Simulation summary

With rVV10, we obtain for Ga2Sb4N3P3 [P3m1, trigonal] a mean density of states in a window of roughly ±0.4 eV centred on EF of 0.371 states/eV per atom.
With SG4, we obtain for La4GeP2Se [Imma] a mean density of states in a window of roughly ±0.4 eV centred on EF of 0.344 states/eV per atom.
With rev-vdW-DF2, we obtain for W4TaNbCN5 [Pm, monoclinic] a mean density of states in a window of roughly ±0.4 eV centred on EF of 0.370 states/eV per atom.
Calculations on IrCo2 [P-3m1] (+0.8% biaxial strain in the (0001) plane) with r2SCAN+rVV10 yield a mean density of states in a window of roughly ±0.4 eV centred on EF of 1.114 states/eV per atom and a maximum atom-resolved spin moment of 1.921 μ_B.
Calculations on CTe2 [Pa-3] with rVV10 yield a mean density of states in a window of roughly ±0.4 eV centred on EF of 0.541 states/eV per atom and a ΔE relative to Ibam of 384.2 meV/atom.
With rev-vdW-DF2, we obtain for Te3As4 [R-3m, rhombohedral] (-3% strain applied along the [0001] axis) (remark: doubtful: the k-mesh, or the interpolation on it, may be too coarse) a mean density of states in a window of roughly ±0.4 eV centred on EF of 0.203 states/eV per atom.
With DFT (PBEsol), we obtain for Cu4Ti2HfSi4 [Imm2, orthorhombic] (ε_biax = -1% in the (010) plane) a mean density of states in a window of roughly ±0.4 eV centred on EF of 0.512 states/eV per atom, a strain-induced change in total energy of 2.998 meV/atom and an average of the two in-plane principal stresses (tension taken as positive) of -2.989 GPa.
Calculations on Pt5Pu [R3m, rhombohedral] with DFT (PBEsol) yield a mean density of states in a window of roughly ±0.4 eV centred on EF of 1.684 states/eV per atom and a maximum atom-resolved spin moment of 4.502 μ_B.
With r2SCAN meta-GGA, we obtain for FeAu [R-3m] (spins ferromagnetic) a mean density of states in a window of roughly ±0.4 eV centred on EF of 0.819 states/eV per atom, a spin polarisation near the Fermi level of -67.77 % and a maximum atom-resolved spin moment of 3.120 μ_B. In the lab, FeAu (P4/mmm) shows an ordered moment of 2.5 μB (film, for Fe).
With r2SCAN meta-GGA, we obtain for NbRu3O8 [C2/m] (-1% biaxial strain in the (001) plane) a mean density of states in a window of roughly ±0.4 eV centred on EF of 0.670 states/eV per atom, a strain-induced change in total energy of 1.785 meV/atom and an average of the two in-plane principal stresses (tension taken as positive) of -2.339 GPa.
With r2SCAN meta-GGA, we obtain for CuMnLaP2 [F222, orthorhombic] a mean density of states in a window of roughly ±0.4 eV centred on EF of 0.457 states/eV per atom, a spin polarisation near the Fermi level of -0.26 % and a maximum atom-resolved spin moment of 3.006 μ_B.
With DFT (PBEsol), we obtain for Co9Zr2Hf [R-3m, rhombohedral] (ε_biax = +2% in the (0001) plane) a mean density of states in a window of roughly ±0.4 eV centred on EF of 1.576 states/eV per atom, a strain-induced change in total energy of 13.46 meV/atom and an average of the two in-plane principal stresses (tension taken as positive) of 8.078 GPa.
With vdW-DF-C09, we obtain for Co3Ru2Si10 [R-3m, rhombohedral] a mean density of states in a window of roughly ±0.4 eV centred on EF of 0.393 states/eV per atom.
Calculations on In2Ru8TiSc5 [P2/m, monoclinic] with N12 yield a mean density of states in a window of roughly ±0.4 eV centred on EF of 0.842 states/eV per atom.
With DFT (PBEsol), we obtain for RuScHf [Pmmm, orthorhombic] (+1.5% [010] uniaxial strain, lateral dimensions fixed) a mean density of states in a window of roughly ±0.4 eV centred on EF of 0.811 states/eV per atom, a strain-induced change in total energy of 2.557 meV/atom and a uniaxial tensile stress (negative in compression) of 3.146 GPa.
Calculations on ordered ZrS0.5Se1.25Te0.25 [P3m1, trigonal] (ε_biax = -1.5% in the (0001) plane) with SOGGA yield a mean density of states in a window of roughly ±0.4 eV centred on EF of 0.210 states/eV per atom.
With HISS, we obtain for Sn2InAu8 [C2/m, monoclinic] a mean density of states in a window of roughly ±0.4 eV centred on EF of 0.255 states/eV per atom.
Calculations on U3O8 (triuranium octaoxide) [Cmmm, orthorhombic] (ε_biax = +1.5% in the (010) plane) with PBEsol+SOC (remark: doubtful) yield a mean density of states in a window of roughly ±0.4 eV centred on EF of 0.955 states/eV per atom, a maximum atom-resolved spin moment of 0.453 μ_B and a magnitude of the largest atomic orbital magnetic moment of 0.693 μ_B.
With TM, we obtain for ZrSeTe [P2_1/m, monoclinic] a mean density of states in a window of roughly ±0.4 eV centred on EF of 0.201 states/eV per atom.
Calculations on Si7C5Ge2 [R3m, rhombohedral] (at 4 GPa) with HSE06 hybrid DFT yield a mean density of states in a window of roughly ±0.4 eV centred on EF of 0.145 states/eV per atom.
Calculations on In4Rh2YLa [C2/m, monoclinic] (at 1.5 GPa) with optPBE-vdW yield a mean density of states in a window of roughly ±0.4 eV centred on EF of 0.538 states/eV per atom.
With DFT-LDA, we obtain for Al3Co2Fe7 [Immm, orthorhombic] (67% unlike-species pairs, Immm ordering) a mean density of states in a window of roughly ±0.4 eV centred on EF of 1.134 states/eV per atom, a spin polarisation near the Fermi level of -43.15 % and a maximum atom-resolved spin moment of 2.294 μ_B.
With HSE06 hybrid DFT, we obtain for Sn3Sb2Se6 [P-31m, trigonal] (strained +2.25% in shear between [11-20] and [0001]) a mean density of states in a window of roughly ±0.4 eV centred on EF of 0.096 states/eV per atom.
Calculations on Sn7Ge4C [P3m1, trigonal] with r2SCAN meta-GGA yield a mean density of states in a window of roughly ±0.4 eV centred on EF of 0.180 states/eV per atom.
Calculations on Ta3NbFe4Co4Ga4 [P-43m] (+3% biaxial strain in the (111) plane, other dimensions held) with DFT (PBEsol) yield a mean density of states in a window of roughly ±0.4 eV centred on EF of 0.645 states/eV per atom, a spin polarisation near the Fermi level of 47.71 %, a maximum atom-resolved spin moment of 0.617 μ_B and an average of the two in-plane principal stresses (tension taken as positive) of 14.01 GPa.
Calculations on Mo3TaS7Te [P3m1, trigonal] (strained +6.75% in shear between [11-20] and [1-100]) with DFT-LDA yield a mean density of states in a window of roughly ±0.4 eV centred on EF of 0.231 states/eV per atom.
Calculations on Al11Cr4 [P-1, triclinic] with r2SCAN meta-GGA yield a mean density of states in a window of roughly ±0.4 eV centred on EF of 0.373 states/eV per atom, a spin polarisation near the Fermi level of -46.92 % and a maximum atom-resolved spin moment of 2.110 μ_B.
Calculations on WCo4NiSi9 [R3m] with HSE06 hybrid DFT yield a mean density of states in a window of roughly ±0.4 eV centred on EF of 0.230 states/eV per atom.
Calculations on Fe2Ca3O5Br2 [I4/mmm, tetragonal] with r2SCAN meta-GGA (remark: doubtful: two programs disagree under PBEsol) yield a mean density of states in a window of roughly ±0.4 eV centred on EF of 0.191 states/eV per atom.
Calculations on ordered SrMgZn0.5Hg1.5Si2 [Cm, monoclinic] with PBEsol+D3 yield a mean density of states in a window of roughly ±0.4 eV centred on EF of 0.209 states/eV per atom.
With r2SCAN meta-GGA, we obtain for AlPt2 [Pmma, orthorhombic] ((100) plane strained biaxially by -3%, remaining dimensions unchanged) a mean density of states in a window of roughly ±0.4 eV centred on EF of 0.214 states/eV per atom, a strain-induced change in total energy of 48.56 meV/atom and an average of the two in-plane principal stresses (tension taken as positive) of -19.28 GPa.
Calculations on ScSb2 [P4/nmm] (on the lattice of USb2) with rVV10 yield a mean density of states in a window of roughly ±0.4 eV centred on EF of 0.744 states/eV per atom.